Computed values

At the PET-OMat-S (machine-learned potential) level, tetragonal MgY₂O₄ (space group No. 139) (at a pressure of 8 GPa) shows a volume of 11.6 A^3/atom.

According to DFT (PBE), rhombohedral LiGaS₂ (space group No. 160) has a volume of 20.5 A^3/atom. In the lab, LiGaS2 (Pna21) shows a volume of 19.90 Å³/atom (diffraction).

According to DFT (PBE), rhombohedral AlIn₂GaO₆ (space group No. 146) has a volume of 11.0 A^3/atom.

At the CHGNet 0.3.0 (machine-learned potential) level, trigonal SnGe₉Si₂ (space group No. 156) ((0001) in-plane biaxial strain of -2.4%) shows a volume of 23.7 A^3/atom.

According to r²SCAN+rVV10, monoclinic ordered Sn₀.₇₅Ge₀.₂₅O (space group No. 8) has a volume of 16.8 A^3/atom.

At the PET-OMat-S (machine-learned potential) level, hexagonal ordered W₀.₅Mo₀.₅B₂ (space group No. 187) shows a volume of 9.2 A^3/atom.

According to rev-vdW-DF2, tetragonal MgPbO₂ (space group No. 129) has a volume of 18.3 A^3/atom.

According to DFT (PBE), orthorhombic SrHfO₃ (space group No. 74) has a volume of 14.0 A^3/atom.

According to PBEsol+D3(BJ), wurtzite InAs (space group No. 186) has a volume of 27.3 A^3/atom. Experiment gives InAs (F-43m) a volume of 27.79 Å³/atom (diffraction).

At the rigid-ion Morse (force field) level, GeSiO4 (space group Cmmm) (+1% biaxial strain in the (001) plane) shows a volume of 9.0 A^3/atom.

According to DFT (PBE), hexagonal Cd₂Bi (space group No. 187) has a volume of 27.6 A^3/atom.

According to DFT (PBE), trigonal TaNbWC₃ (space group No. 156) ((0001) in-plane biaxial strain of -1%) has a volume of 10.8 A^3/atom.